DFT results

| compound | space group | system | functional | remark | result | experiment |
|---|---|---|---|---|---|---|
| cubic Hg4Ni | Im-3m, no. 229 | - | hybrid DFT (HSE06) | - | average DOS within approximately ±0.4 eV of the Fermi level 0.231 states/eV per atom | - |
| monoclinic ClS5Se6Sn4Zr2 | Pm, no. 6 | short dopant–dopant distance | DFT (LDA) | - | pair binding energy (negative = bound) 0.207 eV | - |
| rhombohedral MgO8Zn7 | R3m, no. 160 | - | DFT (r2SCAN) | - | calculated width of the largest electronic gap close to EF 1.299 eV; calculated occupied-unoccupied gap 1.299 eV | - |
| HfTaNb | I4mm | - | r2SCAN+SOC | - | calculated band gap Eg 0.00 eV | - |
| Bi2Te2Se | P21/m | - | DFT (LDA) | doubtful: it includes the strain energy of another functional's geometry | formation energy from the elements -0.18 eV/atom | Bi2Te2Se (R-3m): formation enthalpy -102 kJ/mol (at 298 K, by electromotive force measurements) |
| In4SSe3 | - | neutral V(In) center (site 3 of 8) in a sheet, 32 atoms per supercell | r2SCAN+rVV10 | - | calculated occupied-unoccupied gap 0.000 eV | - |
| monoclinic FeSc2Si2 | C2/m, no. 12 | (010) surface plane, 3.9-Å-thick slab | hybrid DFT (HSE06) | doubtful: it includes the strain energy of another functional's geometry | surface energy γ 2.17 J/m² | - |
| trigonal Au2Ga2MgSr | P-3m1, no. 164 | (10-10) surface plane, 3.9-Å-thick slab | DFT (r2SCAN) | - | calculated band gap Eg 0.00 eV | - |
| Ca6Pd2Ge | P-62m | (10-10) surface, 13.4 Å film | DFT-PBEsol | - | average DOS within approximately ±0.2 eV of the Fermi level 0.811 states/eV per atom | - |
| tetragonal Cu2Pd | I4/mmm, no. 139 | neutral V(Cu) center, 27 atoms per supercell | r2SCAN+SOC | - | average DOS within approximately ±0.4 eV of the Fermi level 0.330 states/eV per atom | - |
| YFePd6 | P4/mmm | - | DFT-PBEsol | - | average DOS within approximately ±0.4 eV of the Fermi level 0.743 states/eV per atom; spin polarization P close to the Fermi level -13.19 %; maximum spin magnetic moment on a single atom 3.369 μB | - |
| tetragonal Ag4SbSn | P4/mmm, no. 123 | (110) surface plane, 5.2-Å-thick slab | hybrid DFT (HSE06) | - | work function Φ 4.52 eV | - |
| MnNiCl6 | P-31m | - | LC-ωPBE | - | calculated width of the largest electronic gap close to EF 6.738 eV; calculated occupied-unoccupied gap 6.738 eV; maximum spin magnetic moment on a single atom 3.146 μB | - |
| In3Ga3As2Sb4 | C222 | - | DFT-PBEsol | - | volume 23.3 Å3/atom | - |
| BaInAlTe4 | P4/nbm | - | DFT (r2SCAN) | - | CBM effective mass 0.26 m_0 | - |
| tetragonal Fe2GeMnN | I4/mcm, no. 140 | - | DFT-PBEsol | - | net magnetic moment μ 0.24 μ_B/atom | - |
| La3NPSb | P21/m | (010) surface, 12.9 Å film | SevenNet-l3i5 (machine-learned potential) | - | surface energy γ 0.88 J/m² | - |
| wolframite-type O4WZn | - | - | HSEsol | - | calculated width of the largest electronic gap close to EF 4.465 eV; calculated occupied-unoccupied gap 4.465 eV | - |
| TiIr3 | P63/mmc | (0001) surface, 8.8 Å film | hybrid DFT (HSE06) | doubtful: it includes the strain energy of another functional's geometry | surface energy γ 2.70 J/m² | - |
| orthorhombic Al5Sc6Zn | Cmmm, no. 65 | (010) surface plane, 14.2-Å-thick slab | DFT (LDA) | - | average DOS within approximately ±0.2 eV of the Fermi level 0.585 states/eV per atom | - |
| Mo4BSi | P4/mcc | (101) surface, 5.5 Å film | DFT-PBEsol | - | work function Φ 4.28 eV | - |
| orthorhombic CaGeMg | Pnma, no. 62 | (001) surface plane, 12.4-Å-thick slab | DFT (r2SCAN) | - | electron affinity 2.34 eV | - |
| monoclinic SSe7Sn3V | Cm, no. 8 | - | HSE06+D3(BJ) | - | net magnetic moment μ 0.09 μ_B/atom | - |
| trigonal Ti3V8Zr | P3m1, no. 156 | Cr(V) center (site 1 of 4), substitution level 1/24 | DFT-PBEsol | - | average DOS within approximately ±0.4 eV of the Fermi level 1.657 states/eV per atom | - |
| AlC2Zr3 MAX phase | - | P(C) center, substitution level 1/12 | DFT (r2SCAN) | - | ΔE_sub 0.15 eV | - |
| FePt2Ni2 | R3m | (11-20) surface, 9.3 Å film | DFT (r2SCAN) | - | average nearest-neighbor distance 2.497 Å; slab thickness d between the centres of the outermost atoms 8.018 Å; closest atom–atom distance 2.313 Å | - |
| monoclinic C3Cr2La2 | C2/m, no. 12 | Cu(Cr) center, substitution level 1/8 | DFT (r2SCAN) | - | average DOS within approximately ±0.4 eV of the Fermi level 0.627 states/eV per atom | - |
| tetragonal Cu3SbSe4 | I-42m, no. 121 | Te(Sb) center, substitution level 1/4 | DFT-PBEsol | - | ΔE_sub 0.87 eV | - |
| trigonal GeSiW | P3212, no. 153 | - | DFT-PBEsol | - | incompressibility 213 GPa | - |
| tetragonal CaCo2P2 | P4/nmm, no. 129 | (100) surface plane, 7.7-Å-thick slab | DFT-PBEsol | - | average DOS within approximately ±0.2 eV of the Fermi level 0.817 states/eV per atom | - |
| orthorhombic PbS2Sn | Pmmn, no. 59 | (010) surface plane, 5.8-Å-thick slab | hybrid DFT (HSE06) | - | ionisation energy 4.59 eV | - |
| tetragonal AlMo | P4/nmm, no. 129 | (100) surface plane, 6.4-Å-thick slab | hybrid DFT (HSE06) | - | calculated band gap Eg 0.00 eV | - |